[r²SCAN+rVV10] NaRu(OH)6(01-12) surface (R-3, rhombohedral): γ_surf = 0.53 J/m2
[DFT (r2SCAN)] MnTiN (P4/mmm, tetragonal): bulk modulus K = 171 GPa
[DFT (r2SCAN)] C11b molybdenum digermanide: E_f = -0.10 eV/atom
[r²SCAN+rVV10] SiAs2S5 (P-421m, tetragonal): net magnetization = 0.00 μB per atom
[r²SCAN+U] vanadium(IV) oxide (I41/amd, tetragonal): cell volume per atom = 10.9 Å³/atom; vs measured: VO2 (P21/c): volume = 9.79 Å³/atom (diffraction)
[DFT (PBEsol)] HoIr3 (Pm-3m, cubic): cell volume per atom = 15.9 Å³/atom
[r²SCAN+U] TiNb2O4 (P-1, triclinic): E_f = -2.69 eV/atom
[r²SCAN+U+rVV10] AgFeO(SeO3) (P212121, orthorhombic): maximum magnetic moment on an individual atom = 3.90 μB, saturation magnetization = 0.00 T, energy gain of the FM state over the most stable alternative spin configuration = -108 meV per magnetic atom
[DFT (r2SCAN)] KGaH4 (Pnma): cell volume per atom = 14.8 Å³/atom; vs measured: volume = 15.26 Å³/atom (diffraction)
[DFT (r2SCAN)] Sr2RuNbO6 (I4122): E_f = -2.67 eV/atom
[DFT (r2SCAN)] YNbO3 (P-1, triclinic): crystal density = 5.91 g/cm³, E_hull (compound itself excluded from the hull) = 221 meV/atom, cohesive energy Ec = 6.88 eV/atom
[DFT (r2SCAN)] Mg3Fe4Pd6ZnAl6 (Pmmm, orthorhombic): maximum magnetic moment on an individual atom = 2.22 μB, saturation magnetization = 0.00 T, magnitude of the spin polarisation of the Fermi-level density of states = 0.00 %, energy gain of the FM state over the most stable alternative spin configuration = -41 meV per magnetic atom
[DFT (r2SCAN)] Ga2B (P2): cell volume per atom = 15.4 Å³/atom
[r²SCAN+U] BaCo2GeO6 (P-1, triclinic): cell volume per atom = 13.0 Å³/atom
[r²SCANh] CaCu2O3 (C2/c, monoclinic): maximum magnetic moment on an individual atom = 0.65 μB, saturation magnetization = 0.00 T, energy gain of the FM state over the most stable alternative spin configuration = -42 meV per magnetic atom; vs measured: CaCu2O3 (orthorhombic pseudo-ladder, Pmmn): ordered moment = 0.2 μB (single crystal, for Cu, neutron diffraction)
[DFT (r2SCAN)] VMoC (Pca21, orthorhombic): E_f = -0.39 eV/atom
[DFT (r2SCAN)] CaTiVCoCu (Imm2): E_f = 0.16 eV/atom
[DFT (r2SCAN)] KTi22N22(001) surface (P4/mmm, tetragonal), terminated at a different atomic plane: γ_surf = 0.22 J/m2
[DFT (r2SCAN)] V2NiSbPo (P-6m2, hexagonal): cell volume per atom = 19.2 Å³/atom
[r²SCAN+DMFT at 600 K, paramagnetic] ruthenium(VI) oxide (R-3c, rhombohedral), double counting: following, bands: r2scan, kelvin: 600: PM-state E_gap (DMFT) = 0.0 eV, DFT+DMFT mass enhancement factor = 1.23, Sommerfeld coefficient γ per formula unit from DMFT = 8.8 mJ/(mol K²), largest instantaneous local magnetic moment along one axis from DMFT = 1.70 μB
[r²SCAN+DMFT at 600 K with a fixed double counting, paramagnetic] Ti3C2 MXene (P63/mmc, hexagonal): PM-state E_gap (DMFT) = 0.0 eV, DFT+DMFT mass enhancement factor = 1.12, Sommerfeld coefficient γ per formula unit from DMFT = 3.5 mJ/(mol K²), instantaneous local moment from dynamical mean-field theory = 1.53 μB, long-time μ_loc (DMFT) = 0.07 μB
[r²SCAN+rVV10] CoMn2S3 (C2, monoclinic): crystal density = 3.69 g/cm³, E_hull (compound itself excluded from the hull) = 19 meV/atom, cohesive energy Ec = 4.41 eV/atom
[r²SCAN+rVV10] PtGaTaTe5 (C2/m): E_f = -0.40 eV/atom
[DFT (r2SCAN)] ScCo4Be8 (I4/mmm, tetragonal): net magnetization = 0.00 μB per atom
[r²SCAN+rVV10] chromium monoarsenide (Fm-3m, cubic): crystal density = 6.26 g/cm³, cohesive energy Ec = 3.69 eV/atom, Fermi-level density of states = 0.337 per eV per atom; vs measured: CrAs (B31 (MnP type), Pnma): density = 6.81 g/cm³
[DFT (r2SCAN)] LiCa3OsO6 (R-3c, rhombohedral): crystal density = 5.17 g/cm³, E_hull (compound itself excluded from the hull) = -27 meV/atom, cohesive energy Ec = 5.52 eV/atom
[spin-polarised G₀W₀@HSE06] LiFeCr4S8 (P-1, triclinic), start: HSE06: energy of the lowest unoccupied d state relative to the CBM (G0W0 on HSE06) = 0.00 eV
[r²SCAN+U] Zn2TiO3 (P-6m2, hexagonal): E_f = -1.97 eV/atom
[r²SCAN+U] BaLa2MnO6 (Cmcm, orthorhombic): E_f = -3.11 eV/atom
[r²SCAN+DMFT at 600 K with no U on the anions and a fixed double counting, paramagnetic] CsTi2BiTe (I4mm, tetragonal), double counting: fixed, bands: r2scan, kelvin: 600: PM-state E_gap (DMFT) = 0.0 eV, DMFT long-time local moment along one axis in the paramagnetic state, maximum over sites = 0.74 μB, largest instantaneous local magnetic moment along one axis from DMFT = 1.73 μB
[DFT (PBEsol)] Ti2Co2NiCuInSn (Pmm2, orthorhombic): E_f = -0.32 eV/atom
[r²SCAN+U+rVV10] Ni2PdSnO5 (P1): maximum magnetic moment on an individual atom = 1.67 μB, saturation magnetization = 0.10 T, magnitude of the spin polarisation of the Fermi-level density of states = 67 %, energy gain of the FM state over the most stable alternative spin configuration = -74 meV per magnetic atom